Calculated properties

| Crystal | Symmetry | experiment | Method | Remark | Result |
|---|---|---|---|---|---|
| tetragonal HgCdTe$_2$(001) [zincblende (100)]/NaCl-type LiH(100) junction | - | - | r2SCAN+rVV10 | - | work of separation (WoS) 0.306 J/m2; shortest nearest-neighbour distance across the interface 2.09 Å; interface dipole (ID) 1.01 eV |
| Pt(111)/HfO$_2$(210) (polar orthorhombic hafnia structure) | - | - | r2SCAN+rVV10 | this method failed a lab check: a work of adhesion's change between two substrates | interfacial cleavage energy 1.57 J/m2; work of adhesion W$_{ad}$ (at most 2γ_metal) 1.57 J/m2; wetting angle θ 104 degrees |
| film of hexagonal WS$_2$(0001) on 6H SiC(0001)B | - | - | r2SCAN+rVV10 with HSE06 band edges | - | valence band offset (WS$_2$ relative to SiC) 0.230 eV; conduction band offset (WS$_2$ relative to SiC) -1.18 eV |
| film of trigonal SiO$_2$(10$\bar{1}$0) on loellingite FeAs$_2$(010) | - | - | r2SCAN+rVV10 with HSE06 band edges | - | valence band offset (SiO$_2$ relative to FeAs$_2$) -3.05 eV; conduction band offset (SiO$_2$ relative to FeAs$_2$) 3.49 eV |
| MAX-phase Ti$_2$GaN(10$\bar{1}$1)/α-Al(100) junction | - | - | r2SCAN+rVV10 | - | work of separation (WoS) 2.49 J/m2; shortest nearest-neighbour distance across the interface 2.08 Å; work function difference (Ti$_2$GaN minus Al) -0.371 eV |
| Pnma Ca2Ge(001) on P-3m1 SrMg2As2(10-11) | - | - | r2SCAN+rVV10 with HSE06 band edges | - | valence band offset (Ca$_2$Ge relative to SrMg$_2$As$_2$) 1.28 eV; conduction band offset (Ca$_2$Ge relative to SrMg$_2$As$_2$) 0.120 eV |
| monolayer Bi2Se3 on Hf(0001) | - | - | r2SCAN+rVV10 | the sheet didn't stay whole | ideal work of separation (unrelaxed) 5.32 J/m2; interfacial spacing 1.96 Å; WF of the contact 4.60 eV; shift of the vacuum level caused by the 2D overlayer 0.223 eV |
| α-Li$_2$O(111)/hexagonal LiO(0001) junction | - | - | r2SCAN+rVV10 | - | work of separation (WoS) 1.11 J/m2; shortest nearest-neighbour distance across the interface 1.86 Å; interface dipole (ID) 0.864 eV |
| hexagonal MoS$_2$(0001)/monoclinic Ba$_3$P$_{14}$(011) junction | - | - | r2SCAN+rVV10 | - | work of separation (WoS) 0.0476 J/m2; shortest nearest-neighbour distance across the interface 3.12 Å; interface dipole (ID) 1.11 eV |
| film of cubic CaO(100) on SiO$_2$(001) [P4$_1$2$_1$2] | - | - | r2SCAN+rVV10 with HSE06 band edges | - | valence band offset (CaO relative to SiO$_2$) 1.37 eV; conduction band offset (CaO relative to SiO$_2$) -0.877 eV |
| V3Sc on amorphous Al2O3 | - | - | r2SCAN with HSE06 band edges | a learned potential made the glass; doubtful | φ$_{Bp}$ 4.84 eV |
| InGaP (In content 50%)/In$_{0.0625}$Al$_{0.5}$Ga$_{0.4375}$P heterojunction on a (001) GaAs substrate | - | - | HSE06 + SOC | - | conduction band offset (In$_{0.0625}$Al$_{0.5}$Ga$_{0.4375}$P relative to In$_{0.5}$Ga$_{0.5}$P) -0.208 eV; valence band offset (In$_{0.5}$Ga$_{0.5}$P relative to In$_{0.0625}$Al$_{0.5}$Ga$_{0.4375}$P) 0.128 eV; calculated band gap E$_g$ of In$_{0.5}$Ga$_{0.5}$P 1.94 eV; calculated band gap E$_g$ of In$_{0.0625}$Al$_{0.5}$Ga$_{0.4375}$P 1.86 eV |
| wurtzite-derived Mg$_2$PN$_3$(100)/antiferroelectric PbZrO$_3$(011) junction | - | - | r2SCAN+rVV10 | - | work of separation (WoS) 1.91 J/m2; shortest nearest-neighbour distance across the interface 1.89 Å; interface dipole (ID) -1.52 eV |
| interface between Y$_3$Si$_5$ and CdS(10$\bar{1}$0) | - | - | r2SCAN | - | areal energy density of the interface -0.639 J/m2 |
| film of B3 BeTe(110) on cubic Ge(110), lattice match 2 | - | - | r2SCAN+rVV10 with HSE06 band edges | - | valence band offset (BeTe relative to Ge) -1.05 eV; conduction band offset (BeTe relative to Ge) 0.664 eV |
| Ti$_3$Be gate on amorphous HfO$_2$ | - | - | r2SCAN with HSE06 band edges | a learned potential made the glass; doubtful | φ$_{Bp}$ 4.29 eV |
| monolayer PtSe$_2$/As(0001) interface | - | - | r2SCAN+rVV10 with HSE06 band edges | this method failed a lab check: a barrier's change between two contacts, against spectra | φ$_{Bn}$ 0.361 eV; φ$_{Bp}$ 1.38 eV |
| Al$_2$Si$_2$Y | P$\bar{3}$m1 | volume = 20.06 Å³/atom (diffraction) | r2SCAN | - | average volume per atom 20 Å3/atom |
| Fd-3m Si(110) on Pm-3m BaSnO3(100), fit 2 | - | - | r2SCAN+rVV10 with HSE06 band edges | - | valence band offset (Si relative to BaSnO$_3$) 2.75 eV; conduction band offset (Si relative to BaSnO$_3$) 1.28 eV |
| Ta$_3$Re gate on amorphous ZrO$_2$ | - | - | r2SCAN | a learned potential made the glass; this method failed a lab check: effective work function on HfO₂ | effective work function (EWF) 3.97 eV |
| cubic Si(100)/tetragonal AcOBr(001) junction | - | - | r2SCAN+rVV10 | - | work of separation (WoS) 0.434 J/m2; shortest nearest-neighbour distance across the interface 2.64 Å; interface dipole (ID) 0.499 eV |
| orthorhombic CaTi$_2$O$_4$(001) on tetragonal SnO$_2$(100) | - | - | r2SCAN+rVV10 with HSE06 band edges | this method failed a lab check: a barrier's change between two metals on one substrate | φ$_{Bn}$ -0.637 eV; φ$_{Bp}$ 3.49 eV |
| hexagonal Mg(10$\bar{1}$1)/tetragonal Nb$_5$Te$_4$(110) junction | - | - | r2SCAN+rVV10 | - | work of separation (WoS) 1.01 J/m2; shortest nearest-neighbour distance across the interface 2.92 Å; work function difference (Mg minus Nb$_5$Te$_4$) -0.0721 eV |
| cubic TiN(100)/NaCl-type TbN(100) junction | - | - | r2SCAN+rVV10 | - | shortest nearest-neighbour distance across the interface 2.40 Å; interface dipole (ID) 0.130 eV |
| monoclinic ZrSe$_3$(101)/hexagonal Si$_3$N$_4$(10$\bar{1}$0) junction | - | - | r2SCAN+rVV10 | - | work of separation (WoS) 0.707 J/m2; shortest nearest-neighbour distance across the interface 2.30 Å; interface dipole (ID) -0.824 eV |
| orthorhombic FeSe$_2$(001)/β-Mg$_2$Si(110) junction | - | - | r2SCAN+rVV10 | - | work of separation (WoS) 1.35 J/m2; shortest nearest-neighbour distance across the interface 2.40 Å; interface dipole (ID) 0.908 eV |
| film of layered perovskite Ca$_3$Ti$_2$O$_7$(100) on cubic GaAs(110), lattice match 2 | - | - | r2SCAN+rVV10 with HSE06 band edges | - | valence band offset (Ca$_3$Ti$_2$O$_7$ relative to GaAs) -2.78 eV; conduction band offset (Ca$_3$Ti$_2$O$_7$ relative to GaAs) -0.0574 eV |
| tetragonal ZrSiS(001)/orthorhombic TlF$_3$(010) junction | - | - | r2SCAN+rVV10 | this method failed a lab check: work of separation | work of separation (WoS) 1.27 J/m2 |
| CoAl(110) on SrF2(111) (fluorite structure) | - | - | r2SCAN+rVV10 | - | interfacial separation 2.18 Å |
| film of cubic AlAs(110) on cubic perovskite KMgH$_3$(110), lattice match 2 | - | - | r2SCAN+rVV10 with HSE06 band edges | - | valence band offset (AlAs relative to KMgH$_3$) 2.23 eV; conduction band offset (AlAs relative to KMgH$_3$) 0.594 eV |
| InAlAs (In content 37.5%)/GaAsSb (Sb content 18.75%) heterojunction on a (110) In$_{0.375}$Al$_{0.625}$As substrate | - | - | HSE06 + SOC | - | conduction band offset (GaAs$_{0.8125}$Sb$_{0.1875}$ relative to In$_{0.375}$Al$_{0.625}$As) -0.489 eV; valence band offset (In$_{0.375}$Al$_{0.625}$As relative to GaAs$_{0.8125}$Sb$_{0.1875}$) -0.563 eV; calculated band gap E$_g$ of In$_{0.375}$Al$_{0.625}$As 1.73 eV; calculated band gap E$_g$ of GaAs$_{0.8125}$Sb$_{0.1875}$ 0.675 eV |
| face-centered cubic Pt(100) on tetragonal La$_2$Pd$_2$O$_5$(100), lattice match 2 | - | - | r2SCAN+rVV10 with HSE06 band edges | this method failed a lab check: a barrier's change between two metals on one substrate | φ$_{Bn}$ 1.29 eV; φ$_{Bp}$ 1.57 eV |